DFT results

compound, space group, case, measured, theory, calculated bandgap energy [eV]
rutile O2Ti, No. 136, -1.5% equibiaxial strain in (100), "unstrained O2Ti (rutile, P42/mnm): band gap 3.1 eV (nominal reported gap)", HSE06 hybrid DFT, 3.4
Janus SSeSn, No. 156, -, "SSeSn (alloy, P-3m1): band gap 1.59 eV (nanostructure, diffuse reflectance)", PBEsol0, 2.0